{"formula": "BaSTe2", "sg": "P-42_1m, No. 113", "xc": "DFT-PBE", "volume [Å³ per atom]": 34}
{"formula": "Sn2GeCSi8", "sg": "Cm", "xc": "PET-OMat-S (machine-learned potential)", "volume [Å³ per atom]": 22}
{"formula": "CuInSe2", "sg": "R3m", "xc": "DFT-PBEsol", "volume [Å³ per atom]": 24, "experimental value": "CuInSe2 (I-42d): volume = 24.29 Å³/atom (diffraction)"}
{"formula": "As2GaIn2P", "sg": "Cm, No. 8", "xc": "DFT (r2SCAN)", "volume [Å³ per atom]": 26}
{"formula": "δ-Al3Ni2", "xc": "EAM (force field)", "volume [Å³ per atom]": 16}
{"formula": "InSn", "sg": "P4/mmm, No. 123", "xc": "DFT (r2SCAN)", "volume [Å³ per atom]": 27}
{"formula": "InGaPAs", "sg": "I212121", "xc": "PBE+D4", "volume [Å³ per atom]": 24}
{"formula": "ZrTiO4", "sg": "C2/m", "xc": "SevenNet-l3i5 (machine-learned potential)", "volume [Å³ per atom]": 13}